Within r2SCAN meta-GGA, MnNiPt6 [I4/mmm, tetragonal] is found to have a density of 18.23 g/cm³, a mean distance to the nearest neighbour of 2.683 Å, a lattice constant a of 3.875 Å, a lattice constant c of 15.58 Å and a mean distance from the Mn site to its 12 nearest neighbours of 2.689 Å.

Within DFT-LDA, HfP2Pt2 [P-3m1, trigonal] is found to have a density of states within about 0.2 eV of the Fermi level of 0.499 states/eV per atom.

Ti3W3C4 [P3m1] was studied in HSE06 hybrid DFT, where its density of states within about 0.2 eV of the Fermi level equals 0.487 states/eV per atom.

Within SOGGA11-X, Zn2CdPb4STe6 [Cm] is found to have a calculated band gap of 2.60 eV.

In the lab, unstrained PuRh3 (Pm-3m) shows a volume of 16.51 Å³/atom (diffraction). PuRh3 [Pm-3m] (+2% biaxial strain in the (110) plane) was studied in DFT (PBEsol), where its volume equals 15.5 Å³/atom.

Within DFT-LDA, AlGaTe2 [P-6m2, hexagonal] (remark: doubtful: the gap is so narrow that the bands may be inverted) is found to have a mean electron effective mass of 0.43 m_e.

Within r2SCAN meta-GGA, CsS2Sc [R-3m, rhombohedral] is found to have a volume of 26.0 Å³/atom.

Within r2SCAN meta-GGA, Au3F7Fe [Cmmm, orthorhombic] is found to have a formation energy of -1.33 eV/atom.

Pd2S6Sn [C2/m, monoclinic] was studied in HSE06+D3(BJ) (remark: doubtful: it includes the strain energy of another functional's geometry), where its formation energy equals -0.38 eV/atom.

V2MoSe4Te2 [P-6m2] was studied in DFT-LDA (remark: doubtful: the smearing may have much effect on the result), where its density of states within about 0.2 eV of the Fermi level equals 0.707 states/eV per atom, its spin polarisation near the Fermi level equals -14.68 % and its largest spin moment on one atom equals 0.438 μB.

Within PET-OMat-S (machine-learned potential), Cr6FePd5 [Immm, orthorhombic] is found to have a formation energy of 0.16 eV/atom.

Within HSE06 hybrid DFT, CdPb4S5 [I4/mmm] (+2% uniaxial strain along [100], other dimensions held) is found to have a calculated smallest direct gap of 1.378 eV, an energy relative to the unstrained cell of 2.379 meV/atom and a uniaxial stress, positive in tension of 1.603 GPa.

Within r2SCAN meta-GGA, AuS [P21/c, monoclinic] is found to have a shear modulus (Hill average) of 21.31 GPa, a Young's modulus (Hill average) of 56.35 GPa, a Poisson's ratio (Hill average) of 0.322, a longitudinal speed of sound in a polycrystal of 2.982 km/s, a transverse speed of sound in a polycrystal of 1.528 km/s and an elastic Debye temperature of 185.2 K.

Within rigid-ion Morse (force field), alpha-quartz GeO2 (uniaxial strain ε = -3% along [0001]) is found to have an energy relative to the unstrained cell of 1.850 meV/atom and a uniaxial stress, positive in tension of -1.259 GPa.

Within SevenNet-l3i5 (machine-learned potential), Hf4N8SnZr [Amm2, orthorhombic] (uniaxial strain ε = +1.2% along [010]) is found to have an energy relative to the unstrained cell of 2.337 meV/atom and a uniaxial stress, positive in tension of 5.077 GPa.

Within TPSS, O [P42/mnm, tetragonal] (under an applied pressure of 4 GPa) is found to have a net magnetic moment of 1.00 μB/atom.

AuCu2GaSe4 [I-42m, tetragonal] (ε_biax = +1% in the (100) plane) was studied in PBEsol+DMFT, where its largest lasting moment of a d shell in the paramagnet equals 0.016 μB, its largest instantaneous moment of a d shell equals 0.373 μB and its mass enhancement of the quasiparticles equals 1.004.

Within r²SCAN+D3(BJ), C6H6N2OSe2 [P21, monoclinic] is found to have a mean distance from the Se site to its 2 nearest neighbours of 1.773 Å.

As measured, unstrained Pt2Si (I4/mmm) has a volume of 15.49 Å³/atom (diffraction). Pt2Si [I4/mmm, tetragonal] (ε_biax = +3.6% in the (100) plane) was studied in DFT (PBEsol), where its volume equals 15.7 Å³/atom.

Within DFT (PBEsol), MnPtRu2 [Pmmm, orthorhombic] is found to have a formation energy of 0.03 eV/atom.

AgLa2LiO2Se2 [P-4m2, tetragonal] was studied in r2SCAN meta-GGA, where its calculated band gap equals 2.50 eV.

Hg2Cd2S3Se [P4/mmm] was studied in MACE-MPA-0 (machine-learned potential), where its elastic constant C44 equals 23.62 GPa, its Poisson's ratio (Hill average) equals 0.335, its longitudinal speed of sound in a polycrystal equals 3.594 km/s, its transverse speed of sound in a polycrystal equals 1.790 km/s and its elastic Debye temperature equals 212.9 K.

Within rSCAN, Al3Ru [P63/mmc, hexagonal] is found to have a density of states within about 0.2 eV of the Fermi level of 0.250 states/eV per atom.

Within DFT (PBEsol), InAl4BAs6 [Cm] (on the lattice of InAl4BP6) is found to have a calculated band gap of 0.18 eV.

Within HSE06+D3, C4Cl3CoO4Si [R3] is found to have a volume of 19.9 Å³/atom.

Ag2Al4IrPt [P4mm, tetragonal] was studied in DFT (PBEsol), where its lowest optical phonon at the zone centre (negative if imaginary) equals 42.93 cm⁻¹.

Within DFT (PBEsol), In3Al2As2Sb3 [R3m] is found to have a volume of 29.8 Å³/atom.

Within r2SCAN meta-GGA, Cu3Ga2Pt3 [Pmmm, orthorhombic] is found to have a density of states within about 0.2 eV of the Fermi level of 0.240 states/eV per atom, a shear modulus (Hill average) of 69.47 GPa, a Young's modulus (Hill average) of 186.2 GPa, a Poisson's ratio (Hill average) of 0.340, a longitudinal speed of sound in a polycrystal of 4.531 km/s and a transverse speed of sound in a polycrystal of 2.230 km/s.

Within DFT (PBEsol), LaY2Co4Pb2 [C2/m] is found to have a volume of 19.8 Å³/atom.

GeO5TiZn [C2/c, monoclinic] was studied in r2SCAN meta-GGA, where its volume equals 12.1 Å³/atom.

AlGaIn5P7 [R3m, rhombohedral] (ε_biax = +1.2% in the (0001) plane) was studied in DFT (PBEsol), where its volume equals 24.3 Å³/atom.

Cu2Mg2Si3 [C2/m, monoclinic] was studied in r2SCAN meta-GGA, where its formation energy equals 0.01 eV/atom.